Computed values

| formula | symmetry | system | lab value | functional | result |
|---|---|---|---|---|---|
| Mg1 O4 Zn3 | Amm2 | -1.2% biaxial strain in the (010) plane | Mg0.25Zn0.75O (alloy, wurtzite, P63mc): band gap = 3.8 eV (film, 300 K, optical absorption) | PBE0@PBE | theoretical smallest direct gap 3.877 eV |
| Co1 Pt1 Ru2 Si4 | Pm | - | - | DFT-PBE | net magnetization 0.04 μB per atom |